Ni$_{3}$Co$_{3}$FeMn in P4mm was studied in PET-OMat-S (machine-learned potential), where its volume equals 11.1 Å^3/atom.
Within MACE-MPA-0+D3(BJ) (machine-learned potential), MoWS$_{3}$Se in P3m1 (-0.5% biaxial strain in the (0001) plane) is found to have a volume of 18.3 Å^3/atom.
Se in Pm-3m (+2.4% biaxial strain in the (001) plane) was studied in PBE, where its volume equals 23.4 Å^3/atom. When unstrained Se (P21/c) is measured, the volume is 29.25 Å³/atom (150 K, diffraction).
Within PBEsol, GaIn$_{3}$P$_{3}$As in R3m (-1% biaxial strain in the (0001) plane) is found to have a volume of 24.4 Å^3/atom.
Within PBEsol, wurtzite CdTe in P6$_{3}$mc is found to have a volume of 34.4 Å^3/atom. Experimentally, CdTe (F-43m) has a volume of 34.01 Å³/atom (diffraction).
Within PBE+U, Zn4FeGaO7 in P63/mmc is found to have a volume of 11.8 Å^3/atom.
Within LDA, orthorhombic MgSiN$_{2}$ in Pna2$_{1}$ is found to have a volume of 10.4 Å^3/atom.
In4Ga2AsSb5 in P3m1 was studied in optB86b-vdW, where its volume equals 32.3 Å^3/atom.
WC-type TaN (+0.8% uniaxial strain along [1-100]) was studied in MACE-MPA-0 (machine-learned potential), where its volume equals 10.9 Å^3/atom. Experimentally, unstrained TaN (P-6m2) has a volume of 10.78 Å³/atom (diffraction).
BaZnO2 in P3121 (+0.75% biaxial strain in the (0001) plane) was studied in rigid-ion Morse (force field), where its volume equals 17.2 Å^3/atom. As measured, unstrained BaZnO2 (P3121) has a volume of 17.00 Å³/atom (diffraction).
Within PET-OMat-S (machine-learned potential), BiMgK in P4/nmm is found to have a volume of 34.8 Å^3/atom.
Within MACE-MPA-0 (machine-learned potential), Rb2KVO8 in I-42m is found to have a volume of 16.5 Å^3/atom.